Computed values

formula & symmetry & system & method & remark & result & measured \\
\hline
trigonal KO$_8$P$_2$Ta & P$\bar{3}$ & - & DFT (r2SCAN) & - & formation energy from the elements -2.66 eV atom⁻¹ & - \\
monoclinic FeNa$_2$O$_6$Te & C2 & - & r2SCAN+U & the magnetic order is undecided & magnetic moment 0.40 μ_B/atom & - \\
triclinic CrMnO$_6$Rh$_2$ & P1 & start: r²SCAN & DFT (r2SCAN) & - & energy gap E$_g$ of the r²SCAN calculation used as input to G₀W₀ 0.29 eV & - \\
orthorhombic Co$_4$S$_5$Zn & Cmc2$_1$ & - & r2SCAN+rVV10 & - & maximum local magnetic moment 2.32 μ_B; magnetization 0.00 T & - \\
monoclinic ordered K$_{0.5}$Na$_{0.5}$Si$_4$ & P2$_1$/c & - & r2SCAN+rVV10 & - & shear elastic modulus 17 GPa; Young's modulus of elasticity 43 GPa & - \\
SrMgZnN2 & P21/c & - & HSEsol & - & mean atomic volume 13.5 Å^3/atom & - \\
MnFeF4 & I41md & - & a study of an altermagnet's splitting in HSE06 (with r2SCAN+rVV10's k-mesh correction) & from a coarse k-mesh & mean AM spin splitting at the HSE06 level 0.022 eV & - \\
hexagonal Au$_3$CeLa$_2$Te$_3$ & P$\bar{6}$2m & - & DFT-PBE & - & density ρ 8.89 g cm⁻³; energy relative to competing phases 69 meV atom⁻¹; cohesive energy E$_c$ 4.34 eV atom⁻¹; N(E$_F$) 0.49 per eV per atom & - \\
BaPdF2 & Fm-3m & - & DFT-PBE & - & density ρ 6.82 g cm⁻³; energy relative to competing phases 828 meV atom⁻¹; cohesive energy E$_c$ 4.07 eV atom⁻¹ & - \\
Li2Si2O5 & Ccc2 & - & DFT (r2SCAN) & - & shear elastic modulus 52 GPa; Young's modulus of elasticity 130 GPa & Young's modulus = 122 GPa (polycrystal, 295 K, ultrasonic resonance); Li2Si2O5 (amorphous): shear modulus = 30 GPa \\
monoclinic F$_2$HInO & Cc & - & r2SCAN+rVV10 & - & mean atomic volume 11.1 Å^3/atom & - \\
orthorhombic Ca$_2$FeGaO$_5$ & Ima2 & - & DFT (r2SCAN) & - & magnetic moment 0.00 μ_B/atom & - \\
tetragonal CdHgN$_8$P$_4$ & P$\bar{4}$ & - & DFT (r2SCAN) & - & density ρ 5.53 g cm⁻³; energy relative to competing phases -15 meV atom⁻¹; cohesive energy E$_c$ 4.16 eV atom⁻¹ & - \\
orthorhombic cadmium zirconate & Pnma & - & DFT (r2SCAN) & - & formation energy from the elements -2.71 eV atom⁻¹ & - \\
Li5Cu2O4(O2)2 & Pm & - & DFT-PBE & - & mean atomic volume 10.6 Å^3/atom & - \\
PbSb2O6 & P-31m & - & DFT (r2SCAN) & - & formation energy from the elements -1.55 eV atom⁻¹ & - \\